DFT-r2SCAN gives LaPtSb (lanthanum platinum antimonide) [Cmcm] a unit-cell parameter a of 4.586 Å, a unit cell dimension b of 7.945 Å, a unit cell dimension c of 8.412 Å, a ρ of 9.877 g/cm³, a ⟨dNN⟩ of 2.892 Å and a mean nearest-neighbour (NN) distance of antimony for a coordination number of 3 of 2.648 Å. DFT-r2SCAN gives Pb2SeTe [P4/nmm] a unit-cell parameter a of 4.504 Å, a unit cell dimension c of 12.72 Å, a ρ of 7.991 g/cm³ and a ⟨dNN⟩ of 3.100 Å. DFT-r2SCAN predicts that intermetallic MoRu7 [P-6m2] has a unit-cell parameter a of 2.715 Å, a unit cell dimension c of 17.23 Å, a ρ of 12.13 g/cm³ and a ⟨dNN⟩ of 2.648 Å. DFT-r2SCAN predicts that VRh7 [Fm-3m] has a unit-cell parameter a of 7.574 Å, a ρ of 11.79 g/cm³ and a ⟨dNN⟩ of 2.678 Å. HSE06+D3 gives GaSF [R3m] (under an applied pressure of 8 GPa) a unit-cell parameter a of 3.543 Å, a unit cell dimension c of 13.73 Å, a ρ of 4.031 g/cm³, a ⟨dNN⟩ of 1.916 Å and a ΔV/V0 of -14.60 %. DFT-r2SCAN gives Ga3AlPN3 [Pm] (ε_[100] = +0.8%, uniaxial) a unit-cell parameter a of 5.469 Å, a unit cell dimension b of 3.317 Å, a unit cell dimension c of 5.794 Å, a ρ of 4.885 g/cm³, a ⟨dNN⟩ of 1.997 Å and a shortest P–neighbor distance in the first coordination shell of 2.212 Å. DFT-r2SCAN gives RbScF2Cl2 [P4/mmm] a unit-cell parameter a of 4.046 Å, a unit cell dimension c of 8.514 Å, a ρ of 2.851 g/cm³, a ⟨dNN⟩ of 2.403 Å and a mean nearest-neighbour (NN) separation for chlorine of 2.495 Å. DFT-r2SCAN predicts that diamond (C) (ε_[111] = -2.4%, uniaxial) has a unit-cell parameter a of 3.535 Å, a ρ of 3.614 g/cm³, a ⟨dNN⟩ of 1.508 Å, a shortest C–neighbor distance in the first coordination shell of 1.508 Å, a maximum distance from C to its first-shell neighbors of 1.538 Å and an avg. transverse strain εT of 0.123 %. Measurements on unstrained C (diamond, Fd-3m) find a density of 3.51 g/cm³ (type IIa). Measurements on unstrained C (diamond, cF8, Fd-3m) find a = 3.567 Å (298 K). DFT-HSE06 predicts that CsBrF [I4/mmm] has a unit-cell parameter a of 4.350 Å, a unit cell dimension c of 20.06 Å, a ρ of 4.056 g/cm³ and a ⟨dNN⟩ of 2.595 Å. DFT-r2SCAN gives CdAlBiTe [R3m] a unit-cell parameter a of 4.547 Å, a unit cell dimension c of 22.50 Å, a ρ of 5.885 g/cm³ and a ⟨dNN⟩ of 2.735 Å. DFT-r2SCAN predicts that In6P2As3Sb [P-4m2] has a unit-cell parameter a of 4.329 Å, a unit cell dimension c of 18.30 Å, a ρ of 5.314 g/cm³ and a ⟨dNN⟩ of 2.629 Å. DFT-PBEsol gives intermetallic Ti3Nb2Pd [P4/mmm] a unit-cell parameter a of 3.177 Å, a unit cell dimension c of 9.644 Å, a ρ of 7.434 g/cm³, a ⟨dNN⟩ of 2.756 Å and a mean nearest-neighbour (NN) distance of palladium for a coordination number of 8 of 2.741 Å. DFT-PBEsol gives AlB2-type MoB2 a unit-cell parameter a of 3.019 Å, a unit cell dimension c of 3.285 Å, a ρ of 7.532 g/cm³ and a ⟨dNN⟩ of 1.960 Å. Measurements on it find a = 3.005, c = 3.173 Å (diffraction) and a density of 7.78 g/cm³ (AlB2 type, X-ray density). DFT-r2SCAN predicts that intermetallic PdNi2Sn4 [R-3m] has a unit-cell parameter a of 4.153 Å, a unit cell dimension c of 26.81 Å, a ρ of 8.691 g/cm³, a ⟨dNN⟩ of 2.619 Å, a shortest Pd–neighbor distance in the first coordination shell of 2.649 Å and a maximum distance from Pd to its first-shell neighbors of 2.769 Å. DFT-r2SCAN gives Sr3Ca3GeO8 [C2/m] (+3% isotropic strain within the (001) plane) a unit-cell parameter a of 9.993 Å, a unit cell dimension b of 10.01 Å, a unit cell dimension c of 6.862 Å, a ρ of 4.031 g/cm³, a ⟨dNN⟩ of 2.227 Å and a shortest Ca–neighbor distance in the first coordination shell of 2.403 Å. DFT-r2SCAN predicts that CsRb2ReO4 (cesium rubidium rhenium oxide) [I-4] has a unit-cell parameter a of 6.540 Å, a unit cell dimension c of 8.263 Å, a ρ of 5.207 g/cm³, a ⟨dNN⟩ of 2.222 Å, a shortest Re–neighbor distance in the first coordination shell of 1.820 Å and a maximum distance from Re to its first-shell neighbors of 1.820 Å.